Calculated properties

Q: What does MACE-MPA-0 (machine-learned potential) give for InCo$_{2}$AsP (Fmm2, #42) (remark: doubtful: it relaxed to a cell whose proportions differ from the given one's by over 8%)?
A: The shear modulus (Hill average) is 13.20 GPa, the Young's modulus (Hill average) is 37.61 GPa, the elastic constant C11 is 121.3 GPa, the elastic constant C12 is 106.9 GPa, the elastic constant C13 is 65.18 GPa and the elastic constant C33 is 82.73 GPa.

Q: What does r²SCAN give for a 2D form of plutonium triiodide?
A: The electron affinity is 5.4 eV.

Q: What does PBEsol+DMFT give for the Cr-Ag-Cu compound Cr$_{2}$AgCu (P4/mmm, #123)?
A: The largest lasting moment of a d shell in the paramagnet is 3.899 μB and the largest instantaneous moment of a d shell is 4.059 μB.

Task: estimate the rVV10 result for carbon (R-3m, #166) (+1.2% shear deformation between [1-100] and [11-20]) (remark: doubtful: the cell may not be fully relaxed).
Answer: energy relative to the unstrained cell 1.740 meV/atom and shear stress 5.114 GPa

Experimentally, Pd2In3 (P-3m1) has a formation enthalpy of -285 kJ/mol (at 300 K, by direct drop calorimetry).
Task: estimate the PBEsol result for Pd2In3 (P-3m1).
Answer: formation energy -0.5 eV per atom

Task: estimate the WC result for AlB2-type vanadium diboride ((0001) biaxial strain, ε = -2.4%).
Answer: lowest optical phonon at the zone centre (negative if imaginary) 497.9 cm⁻¹

Task: estimate the PBEsol result for the Pt-Ni-Cu-Al compound Pt$_{2}$NiCu$_{2}$Al$_{5}$ (Cm, #8).
Answer: volume 14 Å³ per atom

Task: estimate the PBEsol result for LaLiF$_{4}$ (lanthanum lithium fluoride) (P4/mmm, #123).
Answer: density 4.431 g/cm³, mean distance to the nearest neighbour 2.376 Å, lattice constant a 3.937 Å, lattice constant c 5.365 Å and mean distance from the Li site to its 8 nearest neighbours 2.374 Å

Task: estimate the WC result for the Ag-Co-Au compound Ag$_{2}$CoAu$_{9}$ (C2/m, #12).
Answer: magnetic moment 0.2 μB per atom

Task: estimate the EAM (force field) result for the Co-Ag compound CoAg$_{2}$ (I4/mmm, #139) (remark: without LO-TO splitting).
Answer: highest zone-center phonon 212 cm⁻¹

Task: estimate the HSE06 result for ScAl$_{2}$BN$_{4}$ (P2/m, #10) (using the GaAl$_{2}$BN$_{4}$ cell parameters).
Answer: theoretical band gap 2.7 eV

Task: estimate the HSE06 result for RbAsS3 (Immm, No. 71) (constrained to the CsAsS3 lattice).
Answer: theoretical band gap 2.7 eV

Q: What does HSE06 give for ytterbium oxysulfide (P-3m1, #164) (pressurized to 3 GPa)?
A: The elastic constant C13 is 94.82 GPa, the elastic constant C33 is 248.2 GPa, the elastic constant C44 is 98.08 GPa, the Poisson's ratio (Hill average) is 0.270, the longitudinal speed of sound in a polycrystal is 5.378 km/s and the transverse speed of sound in a polycrystal is 3.019 km/s.

Task: estimate the PET-OMat-S (machine-learned potential) result for the Au-Pb compound AuPb (P6$_{3}$/mmc, #194) (remark: without LO-TO splitting).
Answer: highest zone-center phonon 102 cm⁻¹

Q: What does PBEsol give for the Ti-Pt-Ni-Al compound TiPtNi$_{2}$Al$_{4}$ (R3m, #160)?
A: The theoretical band gap is 0.0 eV.

Task: estimate the r²SCAN result for a 2D form of ordered GaSe$_{0.5}$S$_{0.5}$.
Answer: hole mass (harmonic mean over directions) 3.041 m_e

Q: What does r²SCAN give for Hf$_{2}$Fe$_{2}$Ir$_{2}$AlGa (P-4m2, #115)?
A: The volume is 14 Å³ per atom.

Task: estimate the r²SCAN result for RuSn4 (P3121).
Answer: formation energy -0.1 eV per atom

Q: What does PBEsol give for the Fe-Co compound Fe$_{3}$Co (P2/m, #10)?
A: The mean distance from the Co site to its 8 nearest neighbours is 2.435 Å.

Q: What does PET-OMAD-S (machine-learned potential) give for SnHfS$_{3}$Te (P3m1, #156) (remark: doubtful: it includes the strain energy of another functional's geometry)?
A: The formation energy is -0.9 eV per atom.

Q: What does PBEsol give for LaYMnRh2 (Pmmn)?
A: The formation energy is -0.5 eV per atom.

Task: estimate the r²SCAN result for the Hf-Ti-Ir-Zn compound HfTiIr$_{4}$Zn$_{2}$ (I-4m2, #119) ((001) biaxial strain, ε = -1.6%).
Answer: density of states within about 0.4 eV of the Fermi level 0.342 states/eV per atom, energy relative to the unstrained cell 0.749 meV/atom and mean in-plane stress, positive in tension -0.873 GPa

Q: What does r²SCAN give for the W-Nb-Pt compound WNbPt$_{2}$ (Cmmm, #65) (using the WMoPt$_{2}$ cell parameters)?
A: The density of states within about 0.2 eV of the Fermi level is 0.684 states/eV per atom, the mean Fermi velocity is 4.615 10⁵ m/s, the shear modulus (Hill average) is 151.7 GPa, the Young's modulus (Hill average) is 393.7 GPa, the Poisson's ratio (Hill average) is 0.298 and the longitudinal speed of sound in a polycrystal is 5.388 km/s.

Q: What does rMS-RPBEl give for ScPt2Ga (P4/mmm) (remark: doubtful)?
A: The mean Fermi velocity is 7.119 10⁵ m/s.

Task: estimate the LDA result for the Ti-Ru-Rh-Al compound TiRuRhAl (F-43m, #216) ((110) biaxial strain, ε = +2.4%).
Answer: density of states within about 0.2 eV of the Fermi level 0.086 states/eV per atom, energy relative to the unstrained cell 19.83 meV/atom and mean in-plane stress, positive in tension 9.422 GPa

Q: What does r²SCAN give for C$_{16}$H$_{4}$Cl$_{4}$Bi$_{4}$ (P-1, #2)?
A: The density of states within about 0.4 eV of the Fermi level is 0.066 states/eV per atom.

Task: estimate the rVV10 result for Np2Rh2Sn (P4/mbm).
Answer: magnetic moment 1.4 μB per atom

Q: What does DD-r2SCANH give for SrMgS$_{2}$O$_{8}$ (R-3, #148)?
A: The theoretical band gap is 10.6 eV.

Task: estimate the MACE-MPA-0+D3(BJ) (machine-learned potential) result for KSbI$_{4}$ (C2/m, #12) ((100) biaxial strain, ε = -0.75%).
Answer: energy relative to the unstrained cell 0.341 meV/atom and mean in-plane stress, positive in tension -0.173 GPa

Task: estimate the PBEsol result for AgCu$_{2}$AsSe$_{4}$ (P-42m, #111).
Answer: volume 20 Å³ per atom

Q: What does HSE06 give for LiCd$_{2}$GaTe$_{4}$ (lithium cadmium gallium telluride) (I-4, #82)?
A: The theoretical band gap is 1.8 eV.

Q: What does PBEsol give for Tl2GeBr3Cl2I (Cm) (on the lattice of Cs2GeBr3Cl2I)?
A: The electron effective mass is 0.60 electron masses.